Simulation summary

- Ca2Sc2O5 (Pnma): hybrid DFT (HSE06) theoretical direct band gap 5.39 eV
- SrCaCoAlO5 (P2_12_12_1): hybrid DFT (HSE06) theoretical direct band gap 2.65 eV
- alpha-lithium aluminium oxide (R-3m): DFT (r2SCAN) theoretical direct band gap 7.63 eV
- CsBiO2 (C2/c): hybrid DFT (HSE06) theoretical direct band gap 3.35 eV, theoretical band gap including spin-orbit coupling 3.27 eV
- K2CuGaAs2 (P42/m): hybrid DFT (HSE06) theoretical direct band gap 2.04 eV
- CdGa2SiAs4 (I-4): r2SCAN+rVV10 theoretical direct band gap 0.55 eV
- CaZnO2 (R-3m): hybrid DFT (HSE06) theoretical direct band gap 4.73 eV, mass density 4.93 g/cc, energy above the convex hull of competing phases 117 meV/atom
- BiO2 (C2/c): hybrid DFT (HSE06) theoretical direct band gap 2.40 eV; vs experimental value: optical gap 2.0 eV (at an unstated temperature)
- dysprosium dititanate (Fd-3m): DFT (r2SCAN) (remark: 4f levels left out) theoretical direct band gap 3.28 eV
- TeSe3 (P3_121): hybrid DFT (HSE06) theoretical direct band gap 1.31 eV, theoretical band gap including spin-orbit coupling 0.99 eV
- RbTaNb2O8 (P1): hybrid DFT (HSE06) theoretical direct band gap 3.97 eV
- Sr4Bi2O (P21/c): hybrid DFT (HSE06) theoretical direct band gap 1.03 eV